Within DFT-LDA, HgCs₂I₄ in P2₁ (remark: doubtful) is found to have an atomic volume of 44 Å^3/atom. As measured, it has a volume of 50.80 Å³/atom (diffraction).
Within PBE+D3(BJ), TiS₂ in P-3m1 (+1% biaxial strain in the (0001) plane) is found to have an atomic volume of 18 Å^3/atom. As measured, unstrained TiS2 (P-3m1) has a volume of 18.96 Å³/atom (diffraction).
Within MACE-MPA-0 (machine-learned potential), Co2PtNiSi4 in Pm (-2% biaxial strain in the (001) plane) is found to have an atomic volume of 12 Å^3/atom.
Within DFT (PBE), Fe₂Mn in Cmmm (+1.5% biaxial strain in the (001) plane) is found to have an atomic volume of 11 Å^3/atom.
VBGe₂ in R3m was studied in DFT (PBE), where its atomic volume equals 17 Å^3/atom.
Within rev-vdW-DF2, CrSe2 in P-3m1 (-1.5% biaxial strain in the (0001) plane) is found to have an atomic volume of 20 Å^3/atom.
NbW2CN2 in Cm (+0.75% biaxial strain in the (001) plane) was studied in DFT (PBEsol), where its atomic volume equals 10 Å^3/atom.
In2GaAlO6 in Cm was studied in MACE-MPA-0 (machine-learned potential), where its atomic volume equals 12 Å^3/atom.